At the DFT-PBE level, trigonal PbHgSeTe (P3m1) shows a volume of 39 Å³ per atom. According to MACE-MPA-0 (machine-learned potential), Ba2SbNbO6 (Amm2) (remark: doubtful: it relaxed to a cell whose proportions differ from the given one's by over 8%) has a volume of 16 Å³ per atom. At the DFT-PBEsol level, InSc4N5 (R-3m) shows a volume of 11 Å³ per atom. At the MACE-MPA-0 (machine-learned potential) level, Co2GeSi (P21) shows a volume of 12 Å³ per atom. At the DFT-PBEsol level, cubic Cs2PtH6 (Fm-3m) shows a volume of 19 Å³ per atom. According to DFT-PBE, YPbPS (P4/mmm) (+1.2% biaxial strain in the (001) plane) has a volume of 25 Å³ per atom. At the DFT-PBE level, inverse spinel cadmium orthostannate (Imma) shows a volume of 15 Å³ per atom. As measured, Cd2SnO4 (Pbam) has a volume of 12.51 Å³/atom (diffraction). At the DFT-r2SCAN level, rhombohedral InAlPSb (R3m) shows a volume of 27 Å³ per atom. At the PBE+D3(BJ) level, MgPbO2 (P4mm) shows a volume of 17 Å³ per atom. At the DFT (LDA) level, zinc telluride (ZnTe) shows a volume of 27 Å³ per atom. In the lab, it shows a volume of 28.08 Å³/atom (diffraction). According to SevenNet-l3i5 (machine-learned potential), orthorhombic lead zirconium oxide (PbZrO3) (Pnma) has a volume of 15 Å³ per atom. In experiments on PbZrO3 (Pbam), the volume is 14.25 Å³/atom (300 K, diffraction). According to DFT-PBEsol, Mg3Zn5S8 (Pm) has a volume of 22 Å³ per atom. At the DFT-PBE level, hexagonal VMoN2 (P63/mmc) (biaxial ε_∥ = +1.6%, (0001) plane) shows a volume of 10 Å³ per atom. According to DFT-r2SCAN, delafossite silver indium oxide (R-3m) has a volume of 15 Å³ per atom. Experimentally, AgInO2 (R-3m) has a volume of 14.63 Å³/atom (diffraction). At the DFT-r2SCAN level, NiAs-type molybdenum mononitride (P63/mmc) shows a volume of 10 Å³ per atom. In experiments on MoN (P63mc), the volume is 10.01 Å³/atom (diffraction). According to MEAM (force field), zinc-blende carborundum has a volume of 10 Å³ per atom. Experiment gives SiC (F-43m) a volume of 10.35 Å³/atom (diffraction).